According to HSEsol, LiFeBr<sub>2</sub>I<sub>2</sub> (C2) (+0.75% (001) biaxial strain) has a net magnetization of 0.00 μB/atom.
At the r2SCAN meta-GGA level, Fe<sub>2</sub>Co<sub>5</sub> (Immm) shows a net magnetization of 2.03 μB/atom.
According to HSE12s, Ba<sub>2</sub>FePbO<sub>6</sub> (Fm-3m) (under an applied pressure of 3 GPa) (remark: not the ground state) has a net magnetization of 0.40 μB/atom.
At the SCAN+rVV10 level, FePd<sub>2</sub>Ni (P2/m) shows a net magnetization of 1.17 μB/atom.
At the DFT-LDA level, MoTlF<sub>6</sub> (R-3) shows a net magnetization of 0.12 μB/atom.
At the GGA-PBEsol level, La<sub>5</sub>TiSe<sub>4</sub> (I4/m) shows a net magnetization of 0.30 μB/atom.
At the GGA-PBEsol level, CoIn<sub>2</sub>S<sub>4</sub> (I-4) shows a net magnetization of 0.43 μB/atom.
According to vdW-DF-cx, C4H8CuN2O4 (P21/c) has a net magnetization of 0.05 μB/atom.
At the GGA-PBEsol level, MnGeSe4 (C2/m) (on the lattice of MnGeS4) shows a net magnetization of 0.44 μB/atom.
At the DFT-LDA level, IrCr<sub>2</sub>SbO<sub>8</sub> (Cmmm) (+1.5% [001] uniaxial strain) shows a net magnetization of 0.34 μB/atom.
According to GGA-PBEsol, MgRuCo<sub>2</sub>C (P4/mmm) (-3% (001) biaxial strain) has a net magnetization of 0.00 μB/atom.
According to GGA-PBEsol, Fe<sub>2</sub>AlB<sub>2</sub> MAB phase has a net magnetization of 0.47 μB/atom. In the lab, Fe2AlB2 (Cmmm) shows a saturation moment per atom of 0.48 μB (2 K, saturation magnetisation).